Calculated properties

Task: estimate the BEEF-vdW result for LaCuN (P4_2/mmc).
Answer: mean atomic volume 17.7 Å3/atom

Task: estimate the PET-OMAD-S+D3(BJ) (machine-learned potential) result for HfSe2Br2 (P-1).
Answer: VRH shear modulus G 19.19 GPa, Hill-averaged Young's modulus 47.66 GPa, maximum zone-centre vibrational frequency of the computational cell 310.2 cm⁻¹ and Poisson's ratio (Voigt–Reuss–Hill average) 0.242

Q: What does SevenNet-l3i5 (machine-learned potential) give for Mg2InRu3Ir3Sn3 (Imm2)?
A: The E_form is -0.18 eV per atom.

Q: What does PET-MAD-S 1.6 (machine-learned potential) give for ScMg6Y (P4/mmm)?
A: The VRH shear modulus G is 15.76 GPa, the Hill-averaged Young's modulus is 41.89 GPa, the c11 is 78.47 GPa, the c12 is 4.81 GPa, the c13 is 39.11 GPa and the c33 is 44.27 GPa.

Task: estimate the mBEEF result for Nb2Ru (C2/m).
Answer: near-Fermi-level density of states (DOS, window half-width ≈ 0.4 eV) 0.818 states/eV per atom

Task: estimate the PET-OMat-S (machine-learned potential) result for Hf2TiCoV4Ge4 (Amm2).
Answer: VRH shear modulus G 43.80 GPa, Hill-averaged Young's modulus 118.9 GPa, maximum zone-centre vibrational frequency of the computational cell 306.8 cm⁻¹, Poisson's ratio (Voigt–Reuss–Hill average) 0.357, polycrystalline longitudinal elastic wave velocity v_l 4.823 km s⁻¹ and isotropic aggregate V_S 2.276 km s⁻¹

Task: estimate the PET-OMat-S (machine-learned potential) result for LaGeN2F (Cmcm) (-1.6% uniaxial strain along [100]).
Answer: energy relative to the unstrained structure 1.550 meV per atom and axial stress under uniaxial loading (tensile positive) -1.920 GPa

Q: What does HSE06 hybrid DFT give for Ta2Co (I4/mcm)?
A: The lowest Γ-point phonon frequency excluding acoustic modes (imaginary reported as negative) is 71.60 cm⁻¹.

Task: estimate the WC result for HgAlTlSnBr4 (Cm) (remark: doubtful: it includes the strain energy of another functional's geometry).
Answer: E_form -0.62 eV per atom

Q: What does optB88-vdW give for Zr3S5Te (P3m1)?
A: The near-Fermi-level density of states (DOS, window half-width ≈ 0.2 eV) is 0.223 states/eV per atom.

Task: estimate the MACE-MPA-0 (machine-learned potential) result for Sc4SnO2Se (P-6m2) (remark: without LO-TO splitting).
Answer: highest phonon wavenumber at q = 0 (without LO–TO splitting) 301 cm⁻¹

Q: What does vdW-DF2 give for Mg2Cd3SSe4 (R3m)?
A: The E_form is -0.98 eV per atom.

Task: estimate the HSE06 hybrid DFT result for hexagonal VB2 (+3% uniaxial strain along [0001], other dimensions held) (remark: without LO-TO splitting).
Answer: highest phonon wavenumber at q = 0 (without LO–TO splitting) 947 cm⁻¹

Task: estimate the mBEEF result for SnSi3 (Imm2) (+0.8% uniaxial strain along [001]).
Answer: energy relative to the unstrained structure 0.617 meV per atom and axial stress under uniaxial loading (tensile positive) 1.031 GPa

Q: What does r2SCAN meta-GGA give for Mo3WN2 (Pmm2) (-1% uniaxial strain along [001])?
A: The near-Fermi-level density of states (DOS, window half-width ≈ 0.2 eV) is 0.349 states/eV per atom, the energy relative to the unstrained structure is 1.892 meV per atom and the axial stress under uniaxial loading (tensile positive) is -5.031 GPa.

Q: What does r2SCAN+rVV10 give for Nb2RuAg (P4/mmm)?
A: The mean atomic volume is 16.2 Å3/atom.

Task: estimate the DFT (PBEsol) result for AlB2N2P (I-4m2).
Answer: mean atomic volume 9.3 Å3/atom

Q: What does HSEsol give for Ba2InGa3 (Cm)?
A: The mean atomic volume is 26.4 Å3/atom.

Q: What does HSE06 hybrid DFT give for WCu4 (I4/m)?
A: The lowest Γ-point phonon frequency excluding acoustic modes (imaginary reported as negative) is 131.0 cm⁻¹.

Task: estimate the DFT (PBEsol) result for Y3Ni2Cu (P4/mmm).
Answer: theoretical bandgap energy 0.00 eV

Task: estimate the DFT (PBEsol) result for Zn2SnPbSb4 (I-4).
Answer: lowest Γ-point phonon frequency excluding acoustic modes (imaginary reported as negative) 37.51 cm⁻¹

Q: What does DFT (PBEsol) give for LuInSe2 (Cm) (remark: doubtful: it relaxed to a cell whose proportions differ from the given one's by over 8%)?
A: The VRH shear modulus G is 23.76 GPa, the Hill-averaged Young's modulus is 60.21 GPa, the c11 is 70.81 GPa, the c12 is 23.74 GPa and the c13 is 27.79 GPa.

Q: What does PBEsol+D3 give for MgCdZnO3 (P3m1)?
A: The K_0 is 118 GPa.

Q: What does GW (G₀W₀@r2SCAN) give for Li2Tl2STe3 (C2) (+1% biaxial strain in the (001) plane)?
A: The theoretical bandgap energy is 1.52 eV.

Q: What does HISS give for Ga3Al2N3P2 (R3m)?
A: The theoretical bandgap energy is 0.00 eV.

Q: What does DFT (PBEsol) give for HfRuC (P-62m) (remark: without LO-TO splitting)?
A: The highest phonon wavenumber at q = 0 (without LO–TO splitting) is 448 cm⁻¹.

Q: What does HSE06+D3(BJ) give for LiRhF4 (Cmmm)?
A: The theoretical minimum direct energy gap is 3.916 eV and the reciprocal of the direction-averaged inverse hole effective mass is 3.768 m₀.

Q: What does r2SCAN meta-GGA give for Cd2BaP2 (I4/mmm) (remark: without LO-TO splitting)?
A: The highest phonon wavenumber at q = 0 (without LO–TO splitting) is 266 cm⁻¹.
Experimentally, Cd2BaP2 (P-3m1) has a highest zone-centre phonon of 262 cm⁻¹ (powder, Raman).

Q: What does DFT (PBEsol) give for InAl4P2As3 (R3m) (remark: without LO-TO splitting)?
A: The highest phonon wavenumber at q = 0 (without LO–TO splitting) is 432 cm⁻¹.

Task: estimate the EV93 result for MnGa2O4 (I-4).
Answer: highest spin magnetic moment among all atomic sites 4.454 μB
Measurements on MnGa2O4 (spinel, Fd-3m) find an ordered moment of 3.6 μB (for Mn, Mn2+ on tetrahedral A sites, neutron diffraction).

Q: What does PET-OMat-S (machine-learned potential) give for Cs3WO3F3 (R3)?
A: The K_0 is 27 GPa.

Task: estimate the r2SCAN meta-GGA result for Si2N2O (Cmc21) (+1.6% biaxial strain in the (100) plane, other dimensions held).
Answer: energy relative to the unstrained structure 6.375 meV per atom and average in-plane normal stress (+ tensile, − compressive) 5.396 GPa